HSE06 hybrid DFT gives Sr2Mg2Zn3AgSi4 [Cm, monoclinic] a computed energy gap of 0.00 eV. HSE12s gives Si5C2Ge3 [R3m] (at 8 GPa) a computed energy gap of 0.00 eV. As measured, unstrained Ca2CuO3 (Immm) has a band gap of 1.7 eV (electron spectroscopy). HSE06 hybrid DFT gives Ca2CuO3 [Immm, orthorhombic] (under biaxial strain of +2% in the (100) plane) a computed energy gap of 0.00 eV. LDA (VWN) gives full-Heusler TiRu2Sn a computed energy gap of 0.00 eV. GGA-PBEsol predicts that Tl4GeBi2S [I-42m] has a computed energy gap of 0.00 eV. PBEsol+U predicts that LiCuIn2Te4 [I-42m] has a computed energy gap of 0.46 eV. HSE06 hybrid DFT predicts that In2AlNAs2 [Cm] has a computed energy gap of 0.00 eV. As measured, GaP0.2As0.8 (alloy, F-43m) has a band gap of 1.65 eV (300 K, direct, electroreflectance). HSE06 hybrid DFT gives Ga5PAs4 [I-4m2, tetragonal] a computed energy gap of 1.55 eV. HSE06 hybrid DFT gives RuPd2NiGe2 [P-4m2] (+0.5% uniaxial strain along [001]) a computed energy gap of 0.00 eV. r2SCAN meta-GGA predicts that SrSbPO6 [P312, trigonal] (fixed SrSbAsO6 cell) has a computed energy gap of 3.54 eV. r2SCAN meta-GGA predicts that ScPdAs [F-43m, cubic] has a computed energy gap of 0.56 eV. LDA+U predicts that RbCrF6 [R-3, rhombohedral] (under biaxial strain of -3.6% in the (0001) plane) has a computed energy gap of 1.79 eV. HSE06 hybrid DFT gives Y2PtSi [Amm2, orthorhombic] a computed energy gap of 0.00 eV. optB88-vdW gives BeAg2GeO4 [I-4, tetragonal] a computed energy gap of 0.64 eV. PBEsol+DMFT predicts that Au2CrO2 [P-3m1, trigonal] has a computed energy gap of 0.00 eV. HSE06 hybrid DFT gives AgAuCaGeTe4 [I-4] a computed energy gap of 0.87 eV. Experiment gives Ga2AlN3 (alloy, P63mc) a band gap of 4.09 eV (film, photoluminescence peak). HSE06 hybrid DFT predicts that Ga2AlN3 [I-4m2, tetragonal] has a computed energy gap of 3.76 eV. DFT-LDA predicts that SbNTe [P21/c, monoclinic] (under biaxial strain of +2% in the (001) plane) has a computed energy gap of 0.71 eV. HSE06 hybrid DFT gives WZrS2Se2 [P3m1, trigonal] (under biaxial strain of -0.8% in the (0001) plane) a computed energy gap of 0.00 eV. DD-r²SCANH predicts that RbCaAt3 [P63/mmc] (on the lattice of CsCaAt3) has a computed energy gap of 4.52 eV. r2SCAN meta-GGA gives CaYPdAg [F-43m, cubic] a computed energy gap of 0.00 eV. HSE06 hybrid DFT gives TaHf2MoCo2 [Fmm2] a computed energy gap of 0.00 eV. B3LYP predicts that NiSnO3 [R-3, rhombohedral] has a computed energy gap of 3.42 eV. CAM-B3LYP gives Cd8SSe7 [P3m1, trigonal] a computed energy gap of 3.98 eV.